DFT results

## NaLiPb2S3 (Cm)
r2SCAN meta-GGA results
m<sub>h</sub>* (harmonic average over directions): 1.373 m_0
Hill shear modulus: 15.32 GPa
polycrystalline Young's modulus (Hill): 37.88 GPa
polycrystalline Poisson's ratio ν (Hill average): 0.236
polycrystalline longitudinal sound velocity: 3.005 km s⁻¹

## InGaAlN<sub>3</sub> (P3m1)
r2SCAN meta-GGA results
remark: doubtful
m<sub>h</sub>* (harmonic average over directions): 0.462 m_0

## Mg4SnSiO8 (P3m1)
GLLB-SC results
m<sub>h</sub>* (harmonic average over directions): 7.721 m_0

## K2NiF4-type calcium orthogermanate (I4/mmm)
revTPSS results
m<sub>h</sub>* (harmonic average over directions): 1.244 m_0

## ordered HfS<sub>1.5</sub>Se<sub>0.5</sub> (Cm)
rVV10 results
m<sub>h</sub>* (harmonic average over directions): 0.668 m_0

## ordered Ga<sub>0.875</sub>Al<sub>0.125</sub>Te<sub>0.125</sub>Se<sub>0.875</sub> (P3m1)
PBEsol+D3(BJ) results
m<sub>h</sub>* (harmonic average over directions): 0.266 m_0

## Ba<sub>3</sub>ZnAs<sub>2</sub>O (P4/mmm)
mTASK results
m<sub>h</sub>* (harmonic average over directions): 0.435 m_0
median energy of optical transitions: 5.973 eV

## beta-cristobalite silicon dioxide (I-42d), under biaxial strain of +2.4% in the (100) plane
r2SCAN meta-GGA results
remark: doubtful: two programs disagree under PBEsol
m<sub>h</sub>* (harmonic average over directions): 2.575 m_0

## C16H2Br2F10N4 (P-1), at 6 GPa
r2SCAN+D4 results
m<sub>h</sub>* (harmonic average over directions): 2.056 m_0

## 2H-ScCuO2 (P63/mmc), +1.5% uniaxial strain along [0001], other dimensions held
GLLB-SC results
remark: doubtful
m<sub>h</sub>* (harmonic average over directions): 5.574 m_0

## PbTiAs2O8 (C2/m)
vdW-DF2 results
remark: doubtful
m<sub>h</sub>* (harmonic average over directions): 2.411 m_0

## gallium vanadate (GaVO<sub>4</sub>) (I4<sub>1</sub>/a)
r2SCAN meta-GGA results
m<sub>h</sub>* (harmonic average over directions): 2.542 m_0

## NaLi<sub>2</sub>IrH<sub>6</sub> (P-3m1)
DFT-LDA results
remark: doubtful
m<sub>h</sub>* (harmonic average over directions): 1.383 m_0

## nitrogen dioxide (NO<sub>2</sub>) (P-1), pressure: 1.5 GPa
r2SCAN+D3(BJ) results
remark: doubtful
m<sub>h</sub>* (harmonic average over directions): 1.205 m_0

## Sr<sub>2</sub>Pb<sub>3</sub>O<sub>8</sub> (C2/m)
DFT (PBEsol) results
remark: doubtful
m<sub>h</sub>* (harmonic average over directions): 4.437 m_0

## carbon ditelluride (CTe<sub>2</sub>) (Pnma)
r2SCAN+rVV10 results
m<sub>h</sub>* (harmonic average over directions): 0.581 m_0

## Sr2TeSe2 (I4/mmm), at 1 GPa
DFT (PBEsol) results
m<sub>h</sub>* (harmonic average over directions): 0.491 m_0

## TeSe<sub>3</sub>O (P1), uniaxial ε_[010] = +4.5%, ε<sub>⊥</sub> = 0
mTASK results
m<sub>h</sub>* (harmonic average over directions): 0.908 m_0

## Pb<sub>2</sub>Hf<sub>2</sub>ZrO<sub>8</sub> (C2/m)
WC results
m<sub>h</sub>* (harmonic average over directions): 0.754 m_0

## SrHOCl (P63mc)
HSE06 hybrid DFT results
remark: doubtful
m<sub>h</sub>* (harmonic average over directions): 1.800 m_0

## beta-magnesium pyrovanadate, +1% [010] uniaxial strain
r2SCAN+rVV10 results
remark: doubtful
m<sub>h</sub>* (harmonic average over directions): 2.488 m_0

## Cs<sub>2</sub>CdAsH (P2<sub>1</sub>/m)
HSE06 hybrid DFT results
remark: doubtful
m<sub>h</sub>* (harmonic average over directions): 2.878 m_0

## LaCu2BiO2Te2 (Cmm2), Cmm2 order
DFT (PBEsol) results
remark: doubtful: it relaxed to a cell whose proportions differ from the given one's by over 8%
m<sub>h</sub>* (harmonic average over directions): 0.469 m_0
E − E(P4mm ordering): -4.325 meV/atom

## Cs<sub>2</sub>KHS<sub>2</sub>O<sub>8</sub> (C2/m)
r2SCAN meta-GGA results
remark: doubtful
m<sub>h</sub>* (harmonic average over directions): 6.063 m_0

## beryllium telluride (BeTe) (F-43m), -1.2% [110] uniaxial strain
GLLB-SC results
m<sub>h</sub>* (harmonic average over directions): 0.306 m_0

## Sn<sub>2</sub>HfSSe<sub>5</sub> (P3m1)
optB86b-vdW results
m<sub>h</sub>* (harmonic average over directions): 0.500 m_0

## Y<sub>2</sub>CuAgSe<sub>4</sub> (Pm), under biaxial strain of +2.4% in the (001) plane
r2SCAN meta-GGA results
m<sub>h</sub>* (harmonic average over directions): 0.517 m_0
total energy per atom referenced to zero strain: 8.747 meV/atom
average in-plane stress (tensile positive): 2.360 GPa

## In<sub>2</sub>CS (I-42d), +3% [110] uniaxial strain
r2SCAN meta-GGA results
m<sub>h</sub>* (harmonic average over directions): 0.207 m_0
median energy of optical transitions: 4.929 eV
total energy per atom referenced to zero strain: 5.554 meV/atom
uniaxial stress σ (positive in tension): 2.869 GPa

## ZrS3 (P21/m), +6.75% shear strain between [001] and [010]
SCAN+rVV10 results
remark: doubtful
m<sub>h</sub>* (harmonic average over directions): 1.036 m_0
lab value: unstrained ZrS3 (P21/m): hole mass 0.87 m_e (along b, nano-ARPES)

## alpha-lead monoxide, [100]–[001] shear strain: +4.5%
optB86b-vdW results
m<sub>h</sub>* (harmonic average over directions): 2.788 m_0
total energy per atom referenced to zero strain: 2.490 meV/atom
shear stress component: 0.879 GPa

## chalcopyrite CuAlSe2 (I-42d), +1.5% biaxial strain in the (100) plane
r2SCAN meta-GGA results
m<sub>h</sub>* (harmonic average over directions): 0.493 m_0
total energy per atom referenced to zero strain: 2.553 meV/atom
average in-plane stress (tensile positive): 1.289 GPa

## AuAlSe<sub>2</sub> (I-42d), in the AgAlSe<sub>2</sub> lattice
r2SCAN meta-GGA results
m<sub>h</sub>* (harmonic average over directions): 0.267 m_0